| crystal | symmetry | system | functional | result | observed |
|---|---|---|---|---|---|
| Cd2HgZn3Te6 | P3m1 | P3m1 order with 30% unlike pairs | MACE-MPA-0 (machine-learned potential) | formation energy per atom -0.43 eV atom⁻¹ | - |
| Mn2AsBr | P3m1, No. 156 | - | r2SCAN+rVV10 | density of states at the Fermi level 0.184 states/eV per atom; average Fermi velocity 1.523 10⁵ m/s; highest spin moment of any atom 4.065 μB | - |
| InCuH2O2 | C2, No. 5 | - | PBEsol | unit-cell edge length a 8.342 Å; unit cell dimension b 5.733 Å; cell length c 2.854 Å; mass density 5.167 g/cm^3; nearest-neighbor distance averaged over all atoms 1.368 Å; cell angle beta (conventional cell) 90.66 degrees | - |
| ScMn6Sn6 | P6/mmm | spins alternating (0001) planes | PBE | electronic DOS in a window of about ±0.4 eV centered on the Fermi energy 0.687 states/eV per atom; highest spin moment of any atom 2.612 μB | ScMn6Sn6 (P6/mmm): ordered moment 2.15 μB (powder, for Mn, 2 K, neutron diffraction) |
| In2BAs3 | P3m1, No. 156 | - | MACE-MPA-0 (machine-learned potential) | average volume per atom 24.5 Å³/atom | - |
| Rb2P3 | Fmmm, No. 69 | on the lattice of Rb2As3 | PBE | GH 5.29 GPa; polycrystalline Young's modulus (Hill) 12.71 GPa; VRH Poisson's ratio 0.202; longitudinal acoustic velocity (polycrystalline average) 2.453 km s⁻¹; transverse wave speed cT in a polycrystalline solid 1.499 km s⁻¹ | - |
| HgZn5Te6 | Pm, No. 6 | - | PET-OMat-S (machine-learned potential) | bulk modulus B0 41 GPa | - |
| AgZn2GaO4 | P2/m, No. 10 | - | LDA | direction-averaged hole mass mh (harmonic mean) 0.583 mₑ | - |
| ordered Sn0.5Si0.5O2 | Cmmm, No. 65 | - | PBEsol | calculated E_gap 1.72 eV | - |
| fluorite CdF2 | Fm-3m | - | HSE06+SOC | calculated E_gap 4.99 eV | band gap 8.0 eV (approximate value) |
| LiZnPSe4 | I-4, No. 82 | - | PBEsol | bulk modulus B0 26 GPa | - |
| zirconium(IV) sulfide (ZrS2) | - | sheet, +1.5% uniaxial strain along a shortest lattice vector, other dimensions held | HSE06 | calculated E_gap 1.90 eV | - |